According to GGA-PBEsol, RhAgPtAl5 [P3m1] has a volume of 15.7 A^3/atom. According to GGA-PBEsol, Al2MgO4 spinel (-1.5% biaxial strain in the (110) plane) (remark: doubtful: two programs disagree under PBEsol) has an orientationally averaged effective hole mass (harmonic average) of 1.840 m₀. According to PBEsol+DMFT, orthorhombic CoCu2I4 [Fmm2] (+0.75% biaxial strain in the (001) plane) has a maximum dynamically screened moment of a d shell in the paramagnetic state of 2.904 Bohr magnetons and an instantaneous d-shell moment (maximum over sites) of 2.925 Bohr magnetons. At the MS0 level, Sc3GaAl3N7 [R3m] (remark: doubtful: it includes the strain energy of another functional's geometry) shows an E_form of -1.39 eV atom⁻¹. According to PET-MAD-S 1.6 (machine-learned potential), Ag2AuGaF6 [C2/m] has an E_form of -1.81 eV atom⁻¹. At the r²SCAN level, monoclinic Ni3Pt4W2 [C2/m] (+2.4% uniaxial strain along [100]) shows a DOS within ~0.2 eV of EF of 0.448 states/eV per atom, a strain energy per atom of 6.349 meV/atom and a longitudinal stress in uniaxial tension (+) or compression (−) of 6.039 GPa. At the vdW-DF2 level, orthorhombic HgMgTe2 [Pmn21] (+1.5% uniaxial strain along [010]) shows an orientationally averaged effective hole mass (harmonic average) of 0.143 m₀. According to GGA-PBEsol, Fe3O4 [Cmcm] (at 5 GPa) (remark: not the ground state; doubtful) has a volume of 8.6 A^3/atom. Experiment gives Fe3O4 (Fd-3m) at ambient pressure a volume of 10.57 Å³/atom (diffraction). At the PET-MAD-S 1.6 (machine-learned potential) level, tetragonal NbSbO5 [P4/nmm] shows a bulk modulus B of 101 GPa. At the rev-vdW-DF2 level, rhombohedral GaSb2Se [R3m] shows a volume of 26.6 A^3/atom. At the MACE-MPA-0 (machine-learned potential) level, orthorhombic Zn3Mg2O5 [Imm2] (-3% biaxial strain in the (001) plane) shows a strain energy per atom of 8.015 meV/atom and an average in-plane stress (tensile positive) of -3.560 GPa. According to OFR2, tetragonal TaCs2Cl4I2 [I4/mmm] has a DOS within ~0.2 eV of EF of 1.062 states/eV per atom. According to DD-PBE0+SOC, C2H6IP [Pbca] has a calculated smallest direct gap of 5.269 eV. At the revTPSS level, Mg4LaAl3 [P4/mmm] (-3% biaxial strain in the (100) plane) shows a DOS within ~0.2 eV of EF of 0.350 states/eV per atom. According to r²SCAN+rVV10, 1T-HfTe2 (+2.25% shear strain between [1-100] and [11-20]) has a DOS within ~0.2 eV of EF of 0.169 states/eV per atom and a Fermi-surface average of vF of 3.777 10⁵ m/s. At the PET-OMat-S (machine-learned potential) level, TaMo2 [Fd-3m] shows a Voigt–Reuss–Hill shear modulus of 47.48 GPa, a Young's modulus (Voigt–Reuss–Hill average) of 132.9 GPa, a single-crystal elastic constant C11 of 272.0 GPa, a single-crystal elastic constant C12 of 193.6 GPa, a single-crystal elastic constant C44 of 53.99 GPa and a Hill-averaged Poisson ratio of 0.399. At the PET-OMAD-S (machine-learned potential) level, tetragonal PbPd2Sc2 [P4/mbm] (+3% biaxial strain in the (110) plane, other dimensions held) shows a strain energy per atom of 20.88 meV/atom and an average in-plane stress (tensile positive) of 5.443 GPa. At the HSE06 level, cubic IrSb [F-43m] (remark: doubtful: it includes the strain energy of another functional's geometry) shows an E_form of 0.19 eV atom⁻¹. According to rVV10, monoclinic C5RuSe5 [C2/c] (at 4 GPa) has an orientationally averaged effective hole mass (harmonic average) of 0.938 m₀. At the optPBE-vdW level, BiSbO4 [Cmmm] shows an E_onset (α = 10 μm⁻¹) of 2.038 eV, a reflectivity R(λ = 589 nm) of 30.51 %, a refractive index n (λ = 589 nm) of 3.328, an optical extinction coefficient at a wavelength of 589 nm of 0.653, a refractive index n (λ = 193 nm) of 2.465 and an optical extinction coefficient at a wavelength of 193 nm of 1.843. According to LDA, monoclinic BiLi5O5 [C2/m] has an orientationally averaged effective hole mass (harmonic average) of 1.217 m₀. At the rev-vdW-DF2 level, dry ice (CO2) shows a bulk modulus B of 10 GPa. Experimentally, it has a bulk modulus of 6.1 GPa (I). At the LDA level, monoclinic NbTaS4 [P2/m] shows a DOS within ~0.2 eV of EF of 0.490 states/eV per atom. According to GGA-PBEsol, orthorhombic Cd3MgO4 [Cmmm] (P2/m order) has a volume of 12.1 A^3/atom. According to PET-OMat-S (machine-learned potential), AgAlS2 [P3m1] (+1% uniaxial strain along [11-20]) (remark: doubtful: this method may have relaxed the cell to another structure than the given one) has a strain energy per atom of -1.602 meV/atom and a longitudinal stress in uniaxial tension (+) or compression (−) of 0.713 GPa. At the HSE12 level, cubic AgBC4N4 [P-43m] (-0.8% biaxial strain in the (001) plane) shows a calculated smallest direct gap of 6.658 eV and a median of the optical transition energies of 10.35 eV. According to r²SCAN, hexagonal CoRuW [P63/mmc] has a DOS within ~0.2 eV of EF of 0.533 states/eV per atom. According to HSE06, rhombohedral SnZnCl6 [R-3] (+3% biaxial strain in the (0001) plane) has a cell parameter a of 6.415 Å, a length of lattice vector c of 16.55 Å, a density of 3.351 g/cm³, an average nearest-neighbor distance of 2.464 Å, a minimum distance from Sn to its nearest neighbors of 2.459 Å and a longest Sn–neighbour distance in the first coordination sphere of 2.459 Å. At the MACE-MPA-0 (machine-learned potential) level, Ni3In2 [P-3m1] shows a bulk modulus B of 103 GPa. At the PBEsol+DMFT level, tetragonal Ga4Fe2Sc [I4/mmm] (at 4 GPa) shows a maximum dynamically screened moment of a d shell in the paramagnetic state of 1.223 Bohr magnetons, an instantaneous d-shell moment (maximum over sites) of 2.043 Bohr magnetons and a quasiparticle mass enhancement factor m*/mb of 2.997. At the GGA-PBEsol level, SiO2 [Ia-3d] shows a calculated band gap Eg of 5.69 eV. As measured, SiO2 (phase not stated) has a band gap of 9.0 eV (indirect). At the r²SCAN+rVV10 level, trigonal Ge2As2Te5 [P-3m1] (+0.5% uniaxial strain along [0001]) shows a strain energy per atom of 0.056 meV/atom and a longitudinal stress in uniaxial tension (+) or compression (−) of 0.179 GPa.